{"formula": "GaBAs2", "sg": "#115", "case": "biaxial ε_∥ = +2.4%, (001) plane", "xc": "MS2", "volume [Å³ per atom]": 18.5}
{"formula": "zinc-blende gallium monophosphide", "sg": "#216", "xc": "GGA-PBEsol", "volume [Å³ per atom]": 20.1, "lab value": "volume = 20.24 Å³/atom (diffraction)"}
{"formula": "hexagonal indium mononitride", "case": "pressurized to 4.5 GPa", "xc": "GGA-PBEsol", "bulk modulus [GPa]": 156, "lab value": "InN (wurtzite, P63mc) at ambient pressure: bulk modulus = 140 GPa (X-ray)"}
{"formula": "cubic barium difluoride", "case": "pressurized to 5 GPa", "xc": "LAK", "volume [Å³ per atom]": 18.8, "lab value": "BaF2 (Fm-3m) at ambient pressure: volume = 19.86 Å³/atom (diffraction)"}
{"formula": "L12 SnPt3", "sg": "#221", "case": "pressurized to 9 GPa", "xc": "PET-OMAD-S (machine-learned potential)", "volume [Å³ per atom]": 15.4, "lab value": "SnPt3 (Pm-3m) at ambient pressure: volume = 16.00 Å³/atom (diffraction)"}
{"formula": "AgZr2", "sg": "#139", "case": "biaxial ε_∥ = +0.75%, (001) plane", "xc": "EAM (force field)", "remark": "doubtful: it relaxed to a cell whose proportions differ from the given one's by over 8%", "energy relative to the unstrained cell [meV/atom]": 0.119, "mean in-plane stress, positive in tension [GPa]": 0.112}
{"formula": "antifluorite dilithium selenide", "case": "biaxial ε_∥ = +0.5%, (001) plane", "xc": "PBEsol on HSE06 bands with spin–orbit coupling", "electron mobility at 300 K (mean over directions) [cm²/(V s)]": 115.1, "electron mobility at 300 K (in the strained plane, on average) [cm²/(V s)]": 122.5, "electron mobility at 300 K (normal to the strained plane) [cm²/(V s)]": 100.4, "hole mobility at 300 K (mean over directions) [cm²/(V s)]": 26.62, "hole mobility at 300 K (in the strained plane, on average) [cm²/(V s)]": 26.23, "hole mobility at 300 K (normal to the strained plane) [cm²/(V s)]": 27.42}
{"formula": "Cs2PbCl6", "sg": "Fm-3m", "case": "-1.2% biaxial strain in the (001) plane", "xc": "PET-MAD-S 1.6+D3(BJ) (machine-learned potential)", "volume [Å³ per atom]": 30.9, "lab value": "unstrained Cs2PbCl6 (Fm-3m): volume = 31.39 Å³/atom (diffraction)"}
{"formula": "WTiN", "sg": "#156", "xc": "MACE-MPA-0 (machine-learned potential)", "elastic constant C44 [GPa]": 16.21, "Poisson's ratio (Hill average)": 0.400, "longitudinal speed of sound in a polycrystal [km/s]": 4.683, "transverse speed of sound in a polycrystal [km/s]": 1.913, "elastic Debye temperature [K]": 281.6}
{"formula": "ZnO", "sg": "F-43m", "case": "-3% uniaxial strain along [111]", "xc": "SCAN", "theoretical band gap [eV]": 1.04, "lab value": "unstrained ZnO (zinc blende, F-43m): band gap = 3.27 eV"}
{"formula": "anatase (titanium(IV) oxide)", "xc": "GGA-PBEsol", "static dielectric constant": 48.6, "lab value": "static permittivity = 31 (anatase)"}
{"formula": "wurtzite aluminium arsenide", "xc": "PET-OMAD-S (machine-learned potential)", "volume [Å³ per atom]": 22.9, "lab value": "AlAs (F-43m): volume = 22.67 Å³/atom (diffraction)"}